First-principles data

Formula; Symmetry; System; Functional; Remark; Result; measured
W4Nb3ReSn4; Amm2; -; HSE06 hybrid DFT; -; average DOS within approximately ±0.4 eV of the Fermi level 0.418 states/eV per atom; -
ReMo3S2Se4Te2; P3m1; -; DFT-LDA; -; average DOS within approximately ±0.4 eV of the Fermi level 0.237 states/eV per atom; -
Nb2WMoSe8; Pmm2; +2.25% uniaxial deformation along [100]; optB88-vdW; -; "average DOS within approximately ±0.4 eV of the Fermi level 0.438 states/eV per atom; E(ε) − E(0) 4.398 meV per atom; σ_uniaxial (tensile > 0) 2.750 GPa"; -
FePt3Ni8; P2/m; biaxial ε∥ = +1.5%, (100) plane; GGA-PBEsol; -; "average DOS within approximately ±0.4 eV of the Fermi level 1.339 states/eV per atom; DOS spin polarization near EF -46.45 %; maximum local spin moment 2.899 μB; E(ε) − E(0) 5.533 meV per atom; avg. in-plane stress (+ = tension) 5.061 GPa"; -
InAl2N2As; P3m1; -; r2SCAN meta-GGA; -; average DOS within approximately ±0.4 eV of the Fermi level 0.175 states/eV per atom; -
Y3Cu4Ge4; Immm; +1.5% uniaxial deformation along [001]; GGA-PBEsol; doubtful: the average over energy may be far from the value at the Fermi level itself, and can even change the other way; average DOS within approximately ±0.4 eV of the Fermi level 0.234 states/eV per atom; -
Co8Sn; I4/mmm; spins ferromagnetic; MGGAC; -; "average DOS within approximately ±0.4 eV of the Fermi level 0.566 states/eV per atom; DOS spin polarization near EF -47.70 %; maximum local spin moment 1.778 μB"; -
Y6NbSe12; R-3; -; WC; -; average DOS within approximately ±0.4 eV of the Fermi level 0.494 states/eV per atom; -
Ni7LiCu4; Pmm2; -; GGA-PBEsol; -; "average DOS within approximately ±0.4 eV of the Fermi level 1.150 states/eV per atom; DOS spin polarization near EF -34.75 %; maximum local spin moment 0.426 μB"; -
HfCo2Ga; Pm-3m; -; GGA-PBEsol; -; "average DOS within approximately ±0.4 eV of the Fermi level 0.638 states/eV per atom; DOS spin polarization near EF 7.59 %; maximum local spin moment 0.618 μB; magnetocrystalline anisotropy energy (positive for an easy axis) 0.000 meV per atom; Ku 0.000 MJ/m³; M_orb for the most magnetic atomic species 0.030 μB"; -
SrCuZnAs2; C2; -; r2SCAN meta-GGA; -; "average DOS within approximately ±0.4 eV of the Fermi level 0.348 states/eV per atom; relative energy E_rel (reference: I-4m2 ordering) -0.303 meV per atom"; -
cubic V4GaS8; -; -; r2SCAN meta-GGA; -; average DOS within approximately ±0.4 eV of the Fermi level 0.655 states/eV per atom; -
Pt3Ge; Imma; -; r2SCAN meta-GGA; doubtful: the average over energy may be far from the value at the Fermi level itself, and can even change the other way; average DOS within approximately ±0.4 eV of the Fermi level 0.307 states/eV per atom; -
UAu2; Cmmm; biaxial ε∥ = +2%, (001) plane; HSE06 hybrid DFT; -; "average DOS within approximately ±0.4 eV of the Fermi level 0.583 states/eV per atom; E(ε) − E(0) 13.74 meV per atom; avg. in-plane stress (+ = tension) 5.083 GPa"; -
La3Pd4Ag4; Immm; -; OFR2; -; average DOS within approximately ±0.4 eV of the Fermi level 0.484 states/eV per atom; -
Ca3Sc2O7; I4/mmm; -; r2SCAN meta-GGA; doubtful: the average over energy may be far from the value at the Fermi level itself, and can even change the other way; average DOS within approximately ±0.4 eV of the Fermi level 0.836 states/eV per atom; -
Zr3Co3Zn2Hg; Amm2; (001) biaxial strain, ε∥ = -4.5%, ε⊥ = 0; HSE06 hybrid DFT; -; "average DOS within approximately ±0.4 eV of the Fermi level 0.379 states/eV per atom; DOS spin polarization near EF 8.54 %; maximum local spin moment 1.676 μB"; -
LaMn7O12; Im-3; -; GGA-PBEsol; -; "average DOS within approximately ±0.4 eV of the Fermi level 0.440 states/eV per atom; DOS spin polarization near EF -21.13 %; maximum local spin moment 3.766 μB"; LaMn7O12 (C2/m): ordered moment = 3.86 μB (for Mn, the largest, on the A-site manganese, at 1.5 K, by neutron diffraction, on a powder)
Ta4ReTe10; Cm; -; r2SCAN meta-GGA; -; average DOS within approximately ±0.4 eV of the Fermi level 0.465 states/eV per atom; -
Ti6MoAl5; Cmmm; -; GGA-PBEsol; -; average DOS within approximately ±0.4 eV of the Fermi level 0.916 states/eV per atom; -
ZrSn3Se6Te2; P3m1; on the lattice of ZrPt3Se6Te2; r²SCAN+rVV10; -; average DOS within approximately ±0.4 eV of the Fermi level 0.219 states/eV per atom; -
FeCoSi; Pnma; under an applied pressure of 2.5 GPa; HSE06 hybrid DFT; doubtful: the run may have ended in a false, metastable or unconverged electronic or spin state; "average DOS within approximately ±0.4 eV of the Fermi level 0.346 states/eV per atom; DOS spin polarization near EF -38.45 %; maximum local spin moment 2.789 μB"; -
ZnAl2B6; P6_3/mmc; -; TM; -; "average DOS within approximately ±0.4 eV of the Fermi level 0.116 states/eV per atom; total energy with respect to the P6/mmm configuration with 50% unlike-atom pairs 5.226 meV per atom"; -
Y6Fe4AgAu; I4/mmm; -; GGA-PBEsol; -; "average DOS within approximately ±0.4 eV of the Fermi level 1.246 states/eV per atom; DOS spin polarization near EF -51.39 %; Voigt–Reuss–Hill shear modulus 29.28 GPa; Young's modulus (Voigt–Reuss–Hill average) 77.43 GPa; C11 108.2 GPa; C12 43.83 GPa"; -